At the PBE+rVV10L level, brucite (MgH₂O₂) (+0.5% uniaxial strain parallel to [11-20]) shows a mean atomic volume of 8.1 Å³ per atom. When unstrained MgH2O2 (P-3m1) is measured, the volume is 8.15 Å³/atom (diffraction).
According to PBE, InAlAsSb (P3m1) has a mean atomic volume of 29.7 Å³ per atom.
At the LDA level, ZB gallium arsenide shows a mean atomic volume of 22.2 Å³ per atom. In the lab, it shows a volume of 22.59 Å³/atom (diffraction).
According to MS2, CdBeSSe (R3m, No. 160) has a mean atomic volume of 20.9 Å³ per atom.
According to PBEsol, alpha-tin (Fd-3m, No. 227) (+1.6% biaxial strain parallel to (110)) has a mean atomic volume of 35.7 Å³ per atom. In the lab, unstrained Sn (Fd-3m) shows a volume of 34.19 Å³/atom (diffraction).
According to PET-OMat-S (machine-learned potential), HfRuPtSi₂ (I-4m2, No. 119) has a mean atomic volume of 15.7 Å³ per atom.
At the PET-OMAD-S (machine-learned potential) level, nickel monoboride (Cmcm, No. 63) (-1.6% biaxial strain parallel to (100)) shows a mean atomic volume of 7.8 Å³ per atom. Experiment gives unstrained NiB (Cmcm) a volume of 8.02 Å³/atom (diffraction).
According to MS2, boron phosphide (P6₃/mmc, No. 194) has a mean atomic volume of 10.1 Å³ per atom. Experiment gives BP (F-43m) a volume of 11.68 Å³/atom (diffraction).
At the spline MEAM (force field) level, silicon-I (at 6 GPa) shows a mean atomic volume of 18.5 Å³ per atom. Experimentally, Si (Fd-3m) at ambient pressure has a volume of 20.02 Å³/atom (diffraction).
At the WC level, rhombohedral potassium niobate (at 2 GPa) shows a mean atomic volume of 12.7 Å³ per atom. In the lab, KNbO3 (P4mm) at ambient pressure shows a volume of 12.98 Å³/atom (diffraction).
According to PBEsol, VW3N4 (P-6m2) has a mean atomic volume of 9.7 Å³ per atom.
At the PBEsol level, lithium cyanamide (I4/mmm, No. 139) (+1% uniaxial strain parallel to [001]) shows a mean atomic volume of 11.6 Å³ per atom. In the lab, unstrained Li2CN2 (I4/mmm) shows a volume of 11.78 Å³/atom (diffraction).
According to PET-OMat-S (machine-learned potential), NaNCO (R3m, No. 160) (-1% biaxial strain parallel to (11-20)) has a mean atomic volume of 14.7 Å³ per atom. Measurements on unstrained NaNCO (R3m) find a volume of 13.93 Å³/atom (diffraction).
According to AM05, rock-salt yttrium monoselenide (Fm-3m, No. 225) has a mean atomic volume of 23.4 Å³ per atom. In the lab, it shows a volume of 23.19 Å³/atom (diffraction).
According to MACE-MPA-0 (machine-learned potential), PdRh3 (Pm-3m) has a mean atomic volume of 14.4 Å³ per atom.
At the Buckingham (force field) level, titanium dioxide (Pnma, No. 62) (remark: doubtful: it relaxed to a cell whose proportions differ from the given one's by over 8%) shows a mean atomic volume of 17.2 Å³ per atom. Experimentally, TiO2 (P42/mnm) has a volume of 10.39 Å³/atom (diffraction).
At the PBEsol level, K4ZnAs2 (R-3m) shows a mean atomic volume of 35.3 Å³ per atom. Experimentally, it has a volume of 36.67 Å³/atom (293 K, diffraction).
According to r2SCAN, NaCl-type tin arsenide (at 3 GPa) has a mean atomic volume of 22.9 Å³ per atom.
At the PBEsol+D3(BJ) level, rutile-type silica shows a mean atomic volume of 7.8 Å³ per atom. In the lab, it shows a volume of 7.75 Å³/atom (diffraction).
According to PBEsol, TiWGe4 (P4/mmm) has a mean atomic volume of 15.2 Å³ per atom.
According to PBE, LaRhSi3 (I4mm) has a mean atomic volume of 18.3 Å³ per atom.
At the PBE level, titanium phosphide (P6₃/mmc, No. 194) shows a mean atomic volume of 15.9 Å³ per atom.
According to PET-OMAD-S (machine-learned potential), elpasolite cesium silver bismuth bromide (at 3 GPa) has a mean atomic volume of 32.0 Å³ per atom.
According to PBE, w-BN (P63mc) has a mean atomic volume of 6.0 Å³ per atom. Experiment gives BN (F-43m) a volume of 5.91 Å³/atom (diffraction).